DFT results

Compound & Space group & System & observed & Method & Remark & Average volume per atom [Å^3/atom] \\
\hline
trigonal CCdSeZr & P3m1 & - & - & PBE & - & 23.4 \\
monoclinic HfN2Ti & C2 & - & - & PBEsol & - & 10.4 \\
orthorhombic As2GaPSb2 & Imm2 & - & - & PET-OMat-S (machine-learned potential) & - & 28.5 \\
trigonal C4Ge4Si5Zr3 & P3m1 & 5 GPa & - & CHGNet 0.3.0 (machine-learned potential) & doubtful: it relaxed to a cell whose proportions differ from the given one's by over 8% & 16.1 \\
GaSb & - & - & - & PBE & - & 30.0 \\
wurtzite CdTe & P63mc & - & CdTe (F-43m): volume 34.01 Å³/atom (diffraction) & PBE & - & 36.6 \\
cubic B3InN4 & P-43m & - & - & PBE & - & 8.1 \\
rhombohedral C5PbSi4 & R3m & +1% uniaxial deformation along [0001] & - & PBE & - & 12.0 \\
orthorhombic Mo2NbSe8W & Pmm2 & under biaxial strain of -0.75% in the (010) plane & - & r2SCAN+D3(BJ) & - & 20.5 \\
tetragonal Al3Ga2P5 & I-4m2 & 4.5 GPa & - & SCAN & - & 19.4 \\
rhombohedral Bi2GeI2 & R-3m & under biaxial strain of +2.4% in the (0001) plane & - & r2SCAN+rVV10 & - & 35.1 \\
monoclinic Al2RhRu & P2/m & P2/m ordering & - & PBEsol & - & 13.1 \\
monoclinic N6Nb2TaV3 & Pm & -2% uniaxial deformation along [010] & - & PET-OMat-S (machine-learned potential) & - & 9.8 \\
orthorhombic Br3Cs2I3Pb2 & Cmmm & under biaxial strain of +0.75% in the (010) plane & - & PBEsol & - & 45.5 \\
HfTiMo2Si4 & Pm & - & - & r2SCAN & - & 14.9 \\
monoclinic HfO8Ta2Zr & Pm & -1.5% uniaxial deformation along [100] & - & r2SCAN & - & 11.0 \\
rhombohedral CIn2Te & R3m & under biaxial strain of +2% in the (0001) plane & - & PET-MAD-S 1.6 (machine-learned potential) & - & 25.5 \\
cubic Au2Na & Fd-3m & under biaxial strain of -1.5% in the (001) plane & unstrained Au2Na (Fd-3m): volume 20.16 Å³/atom (diffraction) & PBE & - & 20.6 \\
Au & Fm-3m & - & volume 16.88 Å³/atom (293 K, diffraction) & RPBE & - & 18.5 \\
beta-CdH2O2 & - & +4.5% uniaxial deformation along [11-20] & unstrained CdH2O2 (Cm): volume 9.85 Å³/atom (diffraction) & rev-vdW-DF2 & - & 10.2 \\
rock-salt GeS & - & - & GeS (Pnma): volume 20.48 Å³/atom (diffraction) & SevenNet-0 (machine-learned potential) & - & 20.2 \\
tetragonal BaBiBrO2 & I4mm & +2% uniaxial deformation along [110] & - & PBEsol & - & 22.5 \\
Zn2STe & P3m1 & -0.75% uniaxial strain along [1-100] & - & PET-MAD-S 1.6 (machine-learned potential) & - & 23.8 \\
orthorhombic PdPtSn8 & C222 & - & - & PBE & - & 25.4 \\